Computed values

| formula | space group | system | theory | V/N [Å³ per atom] | experiment |
|---|---|---|---|---|---|
| LiPb2F5 | Cmc21 | - | r2SCAN+rVV10 | 15 | - |
| Sr2SiSe4 | P21 | - | r2SCAN+rVV10 | 28 | - |
| Nb3Os2CuSn3 | P-62m | - | r2SCAN | 17 | - |
| Mn2SbO6 | Cm | - | r2SCAN+U | 11 | - |
| LuCoSn | Pnma | - | r2SCAN | 20 | - |
| Rh3AsTe3 | Cm | no spin | r2SCAN | 21 | - |
| Pt3GaTe2 | P63/mmc | - | r2SCAN | 21 | - |
| BiCl3 | P-3 | - | HSE06+D3 | 26 | BiCl3 (Pna21): volume 27.58 Å³/atom (diffraction) |
| NdNiRuSb2 | P4/nmm | - | r2SCAN | 20 | - |
| NbOCl2 | C2 | - | r2SCAN+rVV10 | 20 | - |
| LaPd2In | P63/mmc | - | r2SCAN | 22 | volume 21.84 Å³/atom (293 K, diffraction) |
| NpAu2 | P6/mmm | - | r2SCAN | 23 | - |
| CaBe2Ge2-type LaNi2As2 | - | - | r2SCAN | 17 | - |
| MnPtGe | Pnma | - | r2SCAN | 16 | - |
| ordered Zr0.5Ti0.5N | R-3m | - | r2SCAN | 11 | - |
| RbLiY2O4 | R3m | - | r2SCAN | 15 | - |
| CuAl2Te3Cl | Cm | - | HSE06+D3 | 28 | - |
| Sr2SnF6 | P4/nmm | - | r2SCAN+rVV10 | 16 | - |
| Sc3Mg2Hf2Al13 | P4/mmm | - | r2SCAN | 18 | - |
| MgBe2N2 | R-3m | - | HSE06+D3 | 9 | MgBe2N2 (P-3m1): volume 7.70 Å³/atom (diffraction) |
| SrGdPt2 | Pmmn | - | r2SCAN | 25 | - |
| TiRe4OsN2 | P-6m2 | - | PBEsol | 12 | - |
| TlHf2ZrS6 | C2/m | - | r2SCAN | 27 | - |
| γ-TiAl | P4/mmm | - | PBE | 16 | - |
| Cs3KCuCl5 | P4mm | - | rev-vdW-DF2 | 33 | - |
| Li2SnSe3 | Cc | - | r2SCAN+rVV10 | 25 | volume 25.08 Å³/atom (173 K, diffraction) |
| Sc2GeBr2 | R-3m | - | r2SCAN+rVV10 | 25 | - |
| K3VO4 | Pnma | - | r2SCAN | 17 | K3VO4 (I-42m): volume 17.82 Å³/atom (diffraction) |
| ordered Cs0.6Li0.4F | I4/mmm | - | r2SCAN | 19 | - |
| Ca3Cu2Si2 | R-3m | - | r2SCAN | 24 | - |
| Ag2SiSe3 | P1 | - | r2SCAN+rVV10 | 23 | - |
| W2MoC3 | P63/mmc | - | r2SCAN | 10 | - |